DFT results

## GaAlAsSb (space group I212121, orthorhombic)
PBEsol results
direction-averaged hole mass m_h (harmonic mean): 0.170 mₑ
isotropic shear modulus μ (Hill approximation): 34.71 GPa
VRH-averaged elastic modulus E: 87.52 GPa
ν_VRH: 0.261
theoretical Vickers hardness (H_v, empirical model): 5.241 GPa

## cesium zinc zirconium fluoride (Cs2Zn3ZrF12) (space group R-3m, rhombohedral)
PBE results
V/N: 17.8 Å³ per atom

## LaLuCO (space group R3m, rhombohedral)
r²SCAN results
theoretical band gap: 0.39 eV

## FePtMn2 intermetallic (space group F-43m, cubic)
PBEsol results
density of electronic states g(E) within roughly 0.2 eV on either side of the Fermi level: 1.203 states/eV per atom
average Fermi velocity: 1.887 10⁵ m/s
spin polarisation in the vicinity of the Fermi level: 30.83 %
maximum local spin moment: 2.800 μB

## In2Ga (space group P-62m)
r²SCAN+rVV10 results
remark: doubtful: it includes the strain energy of another functional's geometry
enthalpy of formation: 0.09 eV atom⁻¹

## lanthanum nickel silicide (LaNiSi2) (space group Cmcm, orthorhombic)
SevenNet-0 (machine-learned potential) results
V/N: 18.1 Å³ per atom

## WMo3S8 (space group P-6m2), -1.5% uniaxial strain along [11-20]
PBE+D3(BJ) results
theoretical band gap: 0.76 eV

## potassium lanthanum ruthenium oxide (KLaRu2O6) (space group I-42m, tetragonal), ε_biax = +0.75% in the (001) plane
r²SCAN results
net magnetic moment μ: 0.40 μB/atom

## ferroelectric LiNbO3 (space group R3c), -3% biaxial strain in the (0001) plane
LDA results
remark: without LO-TO splitting
highest-frequency Γ mode without LO–TO splitting: 902 cm⁻¹
expt.: unstrained LiNbO3 (R-3): highest zone-centre phonon = 738 cm⁻¹ (powder, Raman scattering)

## Ca2SbF (space group R-3m, rhombohedral)
LDA results
remark: doubtful
direction-averaged hole mass m_h (harmonic mean): 0.468 mₑ

## ZnV2P4O14 (space group P-1, triclinic)
PBE+U results
maximum local spin moment: 1.518 μB

## Li2SiO3 (space group Cmc21), -1.2% biaxial strain in the (001) plane
r²SCAN results
V/N: 9.6 Å³ per atom
expt.: unstrained Li2SiO3 (Cmc21): volume = 9.84 Å³/atom (diffraction)

## palladium nickel arsenide (PdNiAs) (space group P-62m, hexagonal)
optB88-vdW results
V/N: 14.5 Å³ per atom

## GeBi4Te7 (space group P-3m1), +3% biaxial strain in the (0001) plane, other dimensions held
vdW-DF-cx results
electron band mass: 0.13 mₑ
expt.: GeBi4Te7 (P-3m1): electron mass = 0.27 m_e (conductivity mass, strongly degenerate n-type, reflectivity)

## FePtNi2 (space group R-3m)
EAM (force field) results
incompressibility: 162 GPa

## TiHfS2Se2 (space group P3m1)
PBE+D3(BJ) results
enthalpy of formation: -1.37 eV atom⁻¹

## potassium oxide (space group Fm-3m, cubic)
PBEsol results
remark: doubtful
direction-averaged hole mass m_h (harmonic mean): 3.917 mₑ

## polar orthorhombic zirconia, ε_biax = +0.5% in the (001) plane
PBE results
direction-averaged hole mass m_h (harmonic mean): 1.880 mₑ
E_strain: 0.712 meV/atom
mean in-plane stress (negative in compression): 1.919 GPa

## GeSi3C (space group Cm, monoclinic), (001) in-plane biaxial strain of +3%, no out-of-plane cell relaxation
PBEsol results
remark: doubtful
E_strain: 23.69 meV/atom

## indium gallium aluminum sulfide (In2GaAlS6) (space group P-6m2, hexagonal)
PBEsol results
direction-averaged hole mass m_h (harmonic mean): 0.798 mₑ

## beta-germanium nitride, initially P63/m
PBEsol results
theoretical band gap: 2.09 eV

## Ba2NI (space group R-3m, rhombohedral)
PBEsol results
electron band mass: 0.51 mₑ

## titanium dioxide (space group P3121, trigonal), +0.5% [11-20] uniaxial strain
PBE0 results
theoretical E_g^dir: 5.923 eV
expt.: unstrained TiO2 (anatase, I41/amd): smallest direct gap = 3.5 eV

## Pb2ZrTiO6 (space group Pmm2)
r²SCAN results
theoretical E_g^dir: 2.713 eV